First-principles data

monoclinic La-Zn-Al compound LaZnAl (space group C2/m, #12) was studied in vdW-DF2, where its DOS near E_F (about ±0.2 eV) equals 0.738 states/eV per atom.
orthorhombic Nb-Pd-Pt compound Nb₂Pd₃Pt₃ (space group C222, #21) was studied in PET-MAD-S 1.6 (machine-learned potential), where its bulk elastic modulus equals 199 GPa.
BaZnOS (space group P63mc) was studied in r2SCAN+D3(BJ), where its enthalpy of formation equals -2.04 eV per atom.
Within optPBE-vdW, NbWMo2Si8 (space group Pmmm) is found to have a DOS near E_F (about ±0.4 eV) of 0.238 states/eV per atom.
Experiment gives BN (hexagonal layered, P63/mmc) a smallest direct gap of 6.36 eV (film, 300 K, photocurrent excitation spectroscopy). Within HSE06 hybrid DFT, h-BN (space group P63/mmc) (+4.5% shear strain between [1-100] and [0001]) is found to have a calculated direct band gap of 5.814 eV.
tetragonal strontium iron cobalt phosphide SrFeCoP₂ (space group I4̄m2, #119) was studied in optB88-vdW+U, where its DOS near E_F (about ±0.2 eV) equals 0.446 states/eV per atom.
tetragonal Sc-Co compound Sc₄Co (space group I4/m, #87) ((100)-plane biaxial strain: +1%) was studied in MACE-MPA-0 (machine-learned potential), where its V/N equals 21.1 Å³ per atom.
tetragonal Zr-Ni compound Zr₅Ni₃ (space group P4/mmm, #123) (at the lattice parameters of Ti₅Ni₃) was studied in r2SCAN meta-GGA, where its calculated energy band gap equals 0.00 eV.
Within HSE06 hybrid DFT, monoclinic BaAs₂P (space group C2/m, #12) is found to have a calculated energy band gap of 0.98 eV.
InGa2N3 (space group I-4m2) (-1.5% uniaxial strain along [001]) was studied in HSE06 hybrid DFT, where its calculated direct band gap equals 1.856 eV.
Mg2Hg2ZnS5 (space group R3m) (-2.25% biaxial strain in the (11-20) plane) was studied in MACE-MPA-0 (machine-learned potential), where its lowest ω_opt(Γ) (< 0 if imaginary) equals 20.39 1/cm.
tetragonal La-Ag-Ga compound LaAgGa₆ (space group P4/mmm, #123) was studied in HSE06 hybrid DFT, where its V/N equals 20.0 Å³ per atom.
monoclinic Ba₃Sr₃As₂PBr₃ (space group Cm, #8) was studied in GGA-PBEsol, where its lowest ω_opt(Γ) (< 0 if imaginary) equals 60.74 1/cm.
rhombohedral Rb-K-Au-Bi compound Rb₂KAu₃Bi₂ (space group R3̄m, #166) was studied in HSE06 hybrid DFT (remark: without LO-TO splitting), where its highest-frequency Γ mode without LO–TO splitting equals 156 1/cm.
Within rVV10, triclinic N₄I₃BrCl₄ (space group P1̄, #2) is found to have a G_Hill of 4.48 GPa, a Young's modulus (Voigt–Reuss–Hill average) of 11.43 GPa, an ω_max(Γ) of the simulation cell of 2298 1/cm, an enthalpy of mixing ΔH_mix from the P1̄ end members NBrCl and NICl of 2.398 meV atom⁻¹ and a Hill-averaged Poisson ratio of 0.278.
Within GGA-PBEsol, monoclinic lead cadmium tin selenide PbCdSn₂Se₄ (space group P2/m, #10) (+1.5% strain applied along the [100] axis) is found to have a lowest ω_opt(Γ) (< 0 if imaginary) of 35.45 1/cm.
PdNiGe (space group P4/nmm) (-0.5% uniaxial strain along [001]) was studied in r2SCAN meta-GGA, where its DOS near E_F (about ±0.2 eV) equals 0.160 states/eV per atom, its ħω_p (directional average) equals 3.458 eV, its ħω_p,ab equals 3.505 eV, its c-axis unscreened plasma energy equals 3.362 eV, its mean ρ_0 × λ over crystal directions equals 26.89 10⁻¹⁶ Ω m² and its ρ_0λ within the basal plane equals 25.68 10⁻¹⁶ Ω m².
Within GGA-PBEsol, tetragonal Hf-Rh-Cd compound Hf₄RhCd (space group P4/mmm, #123) is found to have a lowest ω_opt(Γ) (< 0 if imaginary) of 59.67 1/cm, an ab-plane electron-phonon resistivity at 300 K of 27.28 μΩ-cm, a c-axis ρ_e-ph at 300 K of 73.35 μΩ-cm, a λ_e-ph of 0.407 and a conduction-electron mean free path at 300 K of 5.433 nm.
tetragonal lithium platinum hydride LiPtH (space group P4/mmm, #123) was studied in BEEF-vdW, where its DOS near E_F (about ±0.2 eV) equals 0.138 states/eV per atom, its G_Hill equals 44.03 GPa, its Young's modulus (Voigt–Reuss–Hill average) equals 114.6 GPa, its elastic stiffness constant C11 equals 292.6 GPa, its elastic stiffness constant C12 equals 77.15 GPa and its elastic stiffness constant C13 equals 36.84 GPa.
BaSrCa2Ni4Si4 (space group I4mm) was studied in r2SCAN meta-GGA, where its enthalpy of formation equals -0.53 eV per atom.
Within r2SCAN meta-GGA, monoclinic lithium oxide LiO₈ (space group C2, #5) is found to have a lattice parameter a of 7.718 angstrom, a length of lattice vector c of 4.967 angstrom, a density ρ of 2.453 g/cc and a β (conventional cell) of 127.6 degrees.
Within r2SCAN+SOC, Cs3RbAu2As2 (space group Pm) is found to have a V/N of 36.1 Å³ per atom.
Within r2SCAN meta-GGA, orthorhombic Ta-Nb-Mo-Pt compound Ta₂Nb₂Mo₃Pt (space group Pmmm, #47) is found to have a DOS near E_F (about ±0.4 eV) of 0.622 states/eV per atom, an ω_max(Γ) of the simulation cell of 248.1 1/cm and an enthalpy of mixing ΔH_mix from the Pmmm end members Nb₄Mo₃Pt and Ta₄Mo₃Pt of 0.512 meV atom⁻¹.
Experimentally, ZnGa2O4 (Fd-3m) has an electronic permittivity of 3.78 (single crystal, infrared ellipsometry) and a refractive index of 2.074 (spinel, single crystal, at 300 nm, ellipsometry). cubic spinel zinc gallate was studied in r2SCAN meta-GGA, where its average high-frequency dielectric constant equals 3.845, its long-wavelength index of refraction (isotropic average) equals 1.961 and its double refraction (n_e − n_o) equals 0.000.